DFT results

| formula | space group | system | method | remark | volume per atom [Å^3/atom] | measured |
|---|---|---|---|---|---|---|
| monoclinic As1 Ga8 N4 P2 Sb1 | Cm | - | hybrid DFT (HSE06) | - | 16.7 | - |
| tetragonal copper tin antimonide Cu4SnSb | P4mm | - | DFT (r2SCAN) | - | 15.9 | - |
| rhombohedral Ti (titanium) | R-3m | ε_[1-100] = +0.8%, uniaxial | PET-OMAD-S (machine-learned potential) | - | 16.7 | unstrained Ti (P63/mmc): volume 17.66 Å³/atom (diffraction) |
| Ag2AuSb4 | C2/m | - | DFT (PBEsol) | - | 24.2 | - |
| tetragonal barium copper oxide BaCu2O2 | I4_1/amd | - | DFT (PBEsol) | - | 16.0 | volume 16.48 Å³/atom (diffraction) |
| BaAl4 | I4/mmm | +1.5% biaxial strain in the (001) plane | vdW-DF-C09 | - | 23.7 | - |
| hexagonal ReO3 (rhenium trioxide) | P6/mmm | - | PBEsol+SOC | - | 10.4 | ReO3 (Pm-3m): volume 13.02 Å³/atom (diffraction) |
| tetragonal ordered Al0.8Ga0.2As | I-4 | - | DFT-LDA | - | 22.4 | - |
| orthorhombic Nb6MoPd intermetallic | Cmmm | under 6 GPa | DFT (r2SCAN) | - | 16.8 | - |
| tetragonal FeNi9Zn2 intermetallic | P4/mmm | (001) plane strained biaxially by -3% | DFT (PBEsol) | - | 10.5 | - |
| monoclinic Ag2 Hg1 Se1 Si1 Te3 | Cm | ordered Cm structure with 50% unlike-atom pairs | MACE-MPA-0 (machine-learned potential) | doubtful: it relaxed to a cell whose proportions differ from the given one's by over 8% | 31.7 | - |
| orthorhombic C7 Cl9 N1 | Fdd2 | - | r²SCAN+D4 | - | 20.9 | - |
| trigonal silver lithium iridium hydride AgLi2IrH6 | P-3m1 | (0001) plane strained biaxially by -1% | vdW-DF2 | - | 11.5 | - |
| HfTiTe4 | P2/m | - | r²SCAN+rVV10 | - | 29.1 | - |
| tetragonal La2Ir4GaPb3 intermetallic | P-4m2 | - | DFT-LDA | - | 21.5 | - |
| orthorhombic SiSe2 (silicon diselenide) | C222_1 | - | DFT (r2SCAN) | - | 28.7 | SiSe2 (Ibam): volume 28.28 Å³/atom (diffraction) |